Computed values

thallium arsenic selenide [R3m] / r²SCAN+rVV10 / cohesive energy: 2.97 eV per atom
tetragonal potassium copper trifluoride [I4/mcm] / revPBE+D3 / spin moment of Cu: 0.61 μB [experimental value: ordered moment = 0.48 μB (polytype a, for Cu)]
rock-salt TiC [Fm-3m] / rev-vdW-DF2 / volume: 10 Å³ per atom [experimental value: volume = 10.13 Å³/atom (diffraction)]
defect stannite In$_{2}$HgTe$_{4}$, on the r2SCAN+rVV10 structure / DFT-PBEsol (remark: on the structure from r²SCAN+rVV10, of the electrons alone, at long wavelengths) / refractive index: 3.46 / birefringence: 0.0693
sigma-phase AlTa$_{2}$ / SCAN / volume: 17 Å³ per atom
Au$_{2}$Lu [I4/mmm] / DFT-PBE / lattice constant a: 3.687 Å / lattice constant c: 8.990 Å [experimental value: a = 3.623, c = 8.875 Å (MoSi2 type)]
fluorite-type SrCl2 [Fm-3m] / PBE0 / lattice constant a: 7.003 Å [experimental value: a = 6.977 Å (fluorite type)]
scheelite-type lead(II) molybdate, on the r2SCAN structure / DD-r²SCANH with spin-orbit coupling / theoretical least direct gap: 4.36 eV
L12 Rh$_{3}$Sc / HSE06+D3 / volume: 14 Å³ per atom [experimental value: volume = 14.93 Å³/atom (diffraction)]
Tl2SnS3 [C2/m] / r²SCAN+rVV10 / lattice constant a: 22.970 Å / lattice constant b: 3.851 Å / lattice constant c: 7.376 Å / cell angle β: 93.69 degrees
V$_{2}$NaO$_{4}$ [C2/c] / rVV10 / volume: 12 Å³ per atom [experimental value: volume = 11.58 Å³/atom (293 K, diffraction)]
hausmannite (trimanganese tetroxide) / optB88-vdW / isotropic shear modulus: 42.8 GPa / isotropic Young's modulus: 116 GPa / isotropic Poisson's ratio: 0.352 / elastic constant C11: 242 GPa / elastic constant C12: 92.8 GPa / elastic constant C13: 97.3 GPa
Tb3Fe5O12 [Ia-3d] / r²SCAN0 (remark: 4f moments left out) / net moment: 0.2 μB per atom [experimental value: saturation moment per atom = 0.91 μB (garnet, saturation moment at 0 K)]
NaB$_{15}$ [Imma] / RPBE / volume: 8 Å³ per atom [experimental value: volume = 7.92 Å³/atom (diffraction)]
L21 SnMnCo$_{2}$ / AM05 / lattice constant a: 5.893 Å [experimental value: a = 6.003 Å (Cu2MnAl type)]
Mn$_{2}$CaO$_{4}$ [Pbcm] / r²SCAN0 / volume: 11 Å³ per atom [experimental value: volume = 10.64 Å³/atom (2 K, diffraction)]
ThSi2-type barium digermanide / r²SCAN+D3 / lattice constant a: 4.759 Å / lattice constant c: 14.650 Å [experimental value: a = 4.755, c = 14.73 Å (alpha-ThSi2 type, high-pressure phase, X-ray diffraction)]
ErSi [Cmcm] / r²SCAN+rVV10 / volume: 21 Å³ per atom [experimental value: volume = 20.52 Å³/atom (diffraction)]
Au$_{2}$Ho [I4/mmm] / AM05 / lattice constant a: 3.659 Å / lattice constant c: 8.894 Å [experimental value: a = 3.677, c = 8.942 Å (diffraction)]
C15 V$_{2}$Ta / PBE0 / net moment: 0.0 μB per atom
beta-Ga2Se3 [Cc], on the r2SCAN structure / an optimally tuned hybrid with spin-orbit coupling / theoretical band gap: 2.5 eV [experimental value: band gap = 1.98 eV (β, 300 K, electrical)]
Sr-åkermanite (Sr2MgSi2O7) [P-421m] / DFT-PBEsol / energy of formation: -3.1 eV per atom [experimental value: formation enthalpy = -921.74 kcal/mol (298 K)]
cesium silver antimony chloride double perovskite [Fm$\bar{3}$m], on the r2SCAN+rVV10 structure / r²SCAN+rVV10 with independent particles and HSE06's gap, where absorption reaches 1 per μm (remark: by direct transitions alone, 1.11 eV above the indirect gap) / theoretical optical gap: 3.26 eV
spinel CdCr2O4 [Fd-3m] / optB88-vdW / lattice constant a: 8.643 Å [experimental value: a = 8.589 Å (cubic spinel, single crystal, 10 K, x-ray diffraction)]
perovskite KMgF3 [Pm-3m] / RPBE (remark: without LO-TO splitting) / top optical phonon: 370 cm⁻¹ [experimental value: highest zone-centre phonon = 456.7 cm⁻¹ (single crystal, infrared reflectivity at room temperature)]
rock-salt europium monosulfide [Fm$\bar{3}$m] / r²SCAN+D4 / lattice constant a: 5.850 Å [experimental value: a = 5.968 Å (fcc, 298 K)]
monoclinic MnCuO$_{2}$ / AM05 / elastic constant C33: 369 GPa / elastic constant C44: 29.3 GPa / elastic constant C66: 38.4 GPa
Heusler FeCo$_{2}$Ge [Fm$\bar{3}$m] / revTPSS / spin moment of Co: 1.43 μB / spin moment of Fe: 2.91 μB [experimental value: ordered moment = 2.56 μB (for Fe, 5 K, powder neutron diffraction)]
tetragonal BaC2 [I4/mmm] / rVV10 / lattice constant a: 4.371 Å / lattice constant c: 7.231 Å [experimental value: a = 4.394, c = 7.125 Å (powder, diffraction)]
marcasite iron ditelluride [Pnnm] / BEEF-vdW / energy of formation: -0.1 eV per atom [experimental value: formation enthalpy = -17.2 kcal/mol (298 K)]
Bi4O3(BO3)2 [P21/c] / BLYP / energy of formation: -1.7 eV per atom
CeRu4Sb12 [Im-3] / r²SCAN+D3 / volume: 23 Å³ per atom